Computed values

Be2 Bi1 P3 Sn2 (C2)
functional: vdW-DF2
G_VRH: 37.09 GPa
Hill Young's modulus EH: 90.29 GPa
Poisson's ratio (Hill): 0.217
polycrystalline longitudinal sound velocity: 4.626 km/s
transverse sound velocity vt of the polycrystalline aggregate: 2.781 km/s
ΘD (elastic): 316.9 K

hexagonal tungsten carbide
functional: PET-MAD-S 1.6 (machine-learned potential)
G_VRH: 236.7 GPa
Hill Young's modulus EH: 576.5 GPa
C11: 591.9 GPa
C12: 171.1 GPa
C13: 192.8 GPa
C33: 798.2 GPa
experiment: shear modulus = 282 GPa (hexagonal), Young's modulus = 720 GPa (hexagonal), C11 = 720 GPa (single crystal), C12 = 254 GPa (single crystal, ultrasonic pulse-echo), C13 = 267 GPa (single crystal), C33 = 972 GPa (single crystal, ultrasonic pulse-echo)

He (helium) (Fm-3m), at 4 GPa
functional: DFT-LDA
G_VRH: 10.82 GPa
Hill Young's modulus EH: 28.23 GPa
C11: 31.73 GPa
C12: 20.28 GPa
C44: 16.54 GPa

Ag3 Au1 Ca1 (I4mm)
functional: MACE-MPA-0 (machine-learned potential)
G_VRH: 11.38 GPa
Hill Young's modulus EH: 32.01 GPa
C11: 59.04 GPa
C12: 57.03 GPa
C13: 47.67 GPa
C33: 97.05 GPa

In4AlP3Sb2 (I-4m2)
functional: MACE-MPA-0 (machine-learned potential)
G_VRH: 24.94 GPa
Hill Young's modulus EH: 65.48 GPa
C11: 96.57 GPa
C12: 30.44 GPa
C13: 47.61 GPa
C33: 80.48 GPa

Fe1 Nb6 Pd1 (Pm-3)
functional: PET-OMat-S (machine-learned potential)
G_VRH: 65.03 GPa
Hill Young's modulus EH: 174.9 GPa
C11: 329.6 GPa
C12: 116.2 GPa
C44: 46.16 GPa
Poisson's ratio (Hill): 0.344

GaBAs2 (P-4m2)
functional: DFT (r2SCAN)
G_VRH: 73.40 GPa
Hill Young's modulus EH: 176.3 GPa
C11: 202.3 GPa
C12: 26.70 GPa
C13: 59.41 GPa

Dy4SnSiS2 (I-4m2)
functional: SevenNet-0 (machine-learned potential)
G_VRH: 23.46 GPa
Hill Young's modulus EH: 63.86 GPa
C11: 182.3 GPa
C12: 24.27 GPa
C13: 26.87 GPa
C33: 169.1 GPa

Pd1 Pt1 Sb2 Yb2 (P-4m2)
functional: SevenNet-l3i5 (machine-learned potential)
G_VRH: 25.50 GPa
Hill Young's modulus EH: 68.68 GPa
C11: 109.2 GPa
C12: 57.22 GPa
C13: 57.24 GPa
C33: 109.2 GPa

F6 Fe1 Pt1 (R-3)
functional: SevenNet-l3i5 (machine-learned potential)
G_VRH: 15.65 GPa
Hill Young's modulus EH: 37.77 GPa
C11: 39.07 GPa
C12: 3.36 GPa
C13: 18.52 GPa
C33: 39.90 GPa

Au1 Ba4 Co2 Zn1 (P-6m2)
functional: SevenNet-0 (machine-learned potential)
G_VRH: 2.88 GPa
Hill Young's modulus EH: 7.90 GPa
C11: 13.72 GPa
C12: 7.34 GPa
C13: 7.55 GPa
C33: 23.16 GPa

Ta7 V1 (Pmmm)
functional: MACE-MPA-0 (machine-learned potential)
G_VRH: 40.77 GPa
Hill Young's modulus EH: 114.3 GPa
Poisson's ratio (Hill): 0.403
polycrystalline longitudinal sound velocity: 4.022 km/s
transverse sound velocity vt of the polycrystalline aggregate: 1.624 km/s
ΘD (elastic): 210.1 K

Nb10Mo (C2/m)
functional: PET-OMat-S (machine-learned potential)
G_VRH: 11.98 GPa
Hill Young's modulus EH: 35.13 GPa
Poisson's ratio (Hill): 0.467
polycrystalline longitudinal sound velocity: 4.726 km/s
transverse sound velocity vt of the polycrystalline aggregate: 1.181 km/s
ΘD (elastic): 153.1 K

W6Cu7 (R-3m)
functional: PET-OMat-S (machine-learned potential)
G_VRH: 81.56 GPa
Hill Young's modulus EH: 218.7 GPa
C11: 346.6 GPa
C12: 195.6 GPa
C13: 158.1 GPa
C33: 346.6 GPa

Pt1 Sr2 Zn1 (R3m)
functional: PET-MAD-S 1.6 (machine-learned potential)
G_VRH: 15.32 GPa
Hill Young's modulus EH: 39.97 GPa
C11: 65.72 GPa
C12: 33.82 GPa
C13: 17.94 GPa
C33: 46.53 GPa

Al2 Co1 Fe4 (R-3m)
functional: EAM (force field)
G_VRH: 65.58 GPa
Hill Young's modulus EH: 169.6 GPa
C11: 249.3 GPa
C12: 96.12 GPa
C13: 74.15 GPa
C33: 244.2 GPa

Co5 Ni2 (C2/m)
functional: EAM (force field)
G_VRH: 67.86 GPa
Hill Young's modulus EH: 180.6 GPa
Poisson's ratio (Hill): 0.331
polycrystalline longitudinal sound velocity: 5.517 km/s
transverse sound velocity vt of the polycrystalline aggregate: 2.774 km/s
ΘD (elastic): 415.4 K

Ba2NiPdO6 (R3)
functional: PET-OMat-S (machine-learned potential)
G_VRH: 27.03 GPa
Hill Young's modulus EH: 72.54 GPa
C11: 128.4 GPa
C12: 84.22 GPa
C13: 48.26 GPa
C33: 93.68 GPa

Mg1 Y1 (Pm-3m), with the lattice vectors of MgLa
functional: MACE-MPA-0 (machine-learned potential)
G_VRH: 22.06 GPa
Hill Young's modulus EH: 52.47 GPa
C11: 45.13 GPa
C12: 19.62 GPa
C44: 31.84 GPa
Poisson's ratio (Hill): 0.189
experiment: unstrained Mg1 Y1 (Pm-3m): shear modulus = 26.8 GPa (Voigt average from measured stiffnesses), C11 = 53.3 GPa, C12 = 36.4 GPa, C44 = 39 GPa

Ba1 F1 La1 Te2 (P4/nmm)
functional: PET-MAD-S 1.6+D3(BJ) (machine-learned potential)
G_VRH: 23.60 GPa
Hill Young's modulus EH: 59.36 GPa
C11: 83.34 GPa
C12: 27.60 GPa
C13: 24.98 GPa
C33: 54.03 GPa

Mo1 Ni1 Ta6 W4 (Imm2)
functional: MACE-MPA-0 (machine-learned potential)
G_VRH: 93.60 GPa
Hill Young's modulus EH: 251.8 GPa
Poisson's ratio (Hill): 0.345
polycrystalline longitudinal sound velocity: 4.916 km/s
transverse sound velocity vt of the polycrystalline aggregate: 2.391 km/s
ΘD (elastic): 312.9 K

HfCr2In (P4/mmm)
functional: DFT (PBEsol)
remark: not the ground state
G_VRH: 59.93 GPa
Hill Young's modulus EH: 154.6 GPa
C11: 185.4 GPa
C12: 72.84 GPa
C13: 103.3 GPa
C33: 174.5 GPa

CaScAl6 (P4/mmm)
functional: PET-OMat-S (machine-learned potential)
G_VRH: 50.43 GPa
Hill Young's modulus EH: 120.9 GPa
C11: 134.0 GPa
C12: 34.72 GPa
C13: 34.10 GPa
C33: 129.1 GPa

V6 W1 (R-3)
functional: PET-OMAD-S (machine-learned potential)
G_VRH: 26.83 GPa
Hill Young's modulus EH: 76.69 GPa
C11: 207.1 GPa
C12: 162.0 GPa
C13: 167.8 GPa
C33: 218.8 GPa